compound & space group & system & theory & remark & result & experimental value \\
\hline
SnSi$_5$Ge$_6$ & Pm & -1.6% uniaxial strain parallel to [100] & DFT-PBE & doubtful: the gap is so narrow that the bands may be inverted & electron effective mass m* 0.14 mₑ & - \\
ordered Sn$_{0.25}$Ge$_{0.375}$Si$_{0.375}$ & Pm & biaxial ε$_∥$ = +1.2%, (001) plane & DFT-PBE & - & cell volume per atom 25.8 Å³ per atom & - \\
CoNi3Ge2Si2 & Pm & +1.6% biaxial strain in the (010) plane & DFT-PBE & - & calculated band-gap energy 0.00 eV & - \\
SrYCoO$_4$ & Cmcm & ordered Amm2 structure with 78% unlike-atom pairs & AM05 & - & total magnetic moment per atom 0.13 μ_B/atom & - \\
ZrN & P6$_3$/mmc & -3% uniaxial strain parallel to [1$\bar{1}$00] & DFT-PBE & doubtful & Fermi-surface average of v$_F$ 4.662 10⁵ m/s & - \\
ordered Ge$_{0.5}$Si$_{0.5}$O$_2$ & Cmmm & biaxial ε$_∥$ = +1.6%, (001) plane & rigid-ion Morse (force field) & - & energy difference ΔE with respect to the unstrained lattice 6.237 meV per atom; half-trace of the in-plane stress tensor (compression negative) 6.741 GPa & - \\
YScAlN$_3$ & P3m1 & - & DFT-PBEsol & - & cell volume per atom 11.2 Å³ per atom & - \\
CdZnSnO4 & Imma & -1.6% biaxial strain in the (010) plane & PET-MAD-S 1.6 (machine-learned potential) & - & cell volume per atom 12.5 Å³ per atom & - \\
Ga & Cmce & biaxial ε$_∥$ = +1%, (100) plane & DFT-PBEsol & - & cell parameter along the c axis 4.521 angstrom & Ga (Cmce): a = 4.523, b = 7.661, c = 4.524 Å (diffraction, on the paper's own axes) \\
CrTaTe₄ & - & 2D slab & DFT-PBEsol & - & DOS within ~0.2 eV of E$_F$ 0.359 states/eV per atom; spin polarisation near the Fermi level -31.58 %; largest single-site spin moment (m$_{max}$) 2.594 Bohr magnetons & - \\
YLuSi$_2$O$_7$ & C2/m & biaxial ε$_∥$ = -0.5%, (100) plane & PET-OMat-S (machine-learned potential) & - & cell volume per atom 12.9 Å³ per atom & - \\
Mn$_6$CdGaC$_2$ & P4/mmm & - & WC & - & DOS within ~0.2 eV of E$_F$ 0.876 states/eV per atom; spin polarisation near the Fermi level -11.85 %; largest single-site spin moment (m$_{max}$) 2.945 Bohr magnetons & - \\